Calculated properties

Calculations on rhombohedral Pd-Au-Sn compound Pd3AuSn6 (R-3m) with PET-OMat-S (machine-learned potential) yield a lowest optical phonon at the zone centre (negative if imaginary) of 33.03 cm⁻¹.
Calculations on tetragonal sodium mercury gallium sulfide NaHg2GaS4 (I-42m) (+2.25% biaxial strain in the (001) plane, other dimensions held) with SOGGA yield a calculated band gap of 0.60 eV.
Calculations on anti-ThCr2Si2-type Gd2BiO2 (+1.5% shear strain between [001] and [100]) with DFT-r2SCAN yield a density of states within about 0.2 eV of the Fermi level of 0.127 states/eV per atom, a spin polarisation near the Fermi level of -3.21 %, a largest spin moment on one atom of 6.913 μB, an energy relative to the unstrained cell of 0.349 meV/atom and a shear stress of 0.358 GPa.
Calculations on InHF2 (P63/mmc) with Hartree-Fock yield a volume of 22.3 Å³ per atom.
Calculations on CrNiAl2 (P4/mmm) with PBEsol+SOC yield a density of states within about 0.2 eV of the Fermi level of 0.570 states/eV per atom, a largest spin moment on one atom of 2.058 μB and a largest orbital moment on one atom, in size of 0.002 μB.
With DFT-r2SCAN, we obtain for hexagonal iron sulfide FeS (P63/mmc) (remark: doubtful) a mean Fermi velocity of 2.763 10⁵ m/s.
Calculations on orthorhombic Al4 C1 O4 (Cmc21) (-1% biaxial strain in the (001) plane) with DFT-HSE06 yield a lattice constant a of 5.676 Å, a lattice constant b of 8.466 Å, a lattice constant c of 9.173 Å, a density of 2.771 g/cm³, a mean distance to the nearest neighbour of 1.793 Å and a shortest distance from C to its first shell of neighbours of 1.890 Å. In experiments on Al4 C1 O4 (Cmc21), a = 5.76, b = 8.537, c = 9.121 Å (diffraction, on the paper's own axes).
Calculations on orthorhombic Ca1 N1 O2 Ta1 (Imma) with SevenNet-0 (machine-learned potential) yield a formation energy of -2.36 eV per atom.
Calculations on monoclinic C18H10Br2O2S2 (P21/c) with HSE06+D3(BJ) yield a calculated band gap of 1.91 eV.
With BEEF-vdW, we obtain for Y2C electride (R-3m) a density of states within about 0.2 eV of the Fermi level of 0.901 states/eV per atom and a mean Fermi velocity of 2.108 10⁵ m/s.
With EAM (force field), we obtain for triclinic Fe-Co-Pd compound FeCo3Pd (P-1) (P-1 order with 62% unlike pairs) a transverse speed of sound in a polycrystal of 2.224 km/s and an elastic Debye temperature of 325.3 K.
With HSE06+D3, we obtain for C5H9NO6S (P-1) (-1.5% uniaxial strain along [001]) a longest distance from H to its first shell of neighbours of 1.339 Å and a mean transverse strain of 0.496 %.
Calculations on tetragonal lanthanum nickel tin oxide La2NiSnO6 (P4/mmm) (at 6 GPa) with DFT-PBEsol (remark: doubtful) yield a volume of 12.0 Å³ per atom.
Calculations on orthorhombic ruthenium antimonide RuSb (Pnma) (+1.6% biaxial strain in the (010) plane) with CHGNet 0.3.0 (machine-learned potential) (remark: doubtful: it relaxed to a cell whose proportions differ from the given one's by over 8%) yield a volume of 18.8 Å³ per atom. In the lab, unstrained RuSb (Pnma) shows a volume of 18.15 Å³/atom (diffraction).
Calculations on tetragonal Cd2 Se3 Sn2 Te1 (P4mm) (on the lattice of Pb2Sn2Se3Te) with DFT-PBEsol yield a calculated band gap of 0.00 eV.
With rev-vdW-DF2, we obtain for orthorhombic Ni-Cu-Ti compound Ni2CuTi5 (Imm2) a density of states within about 0.2 eV of the Fermi level of 1.544 states/eV per atom.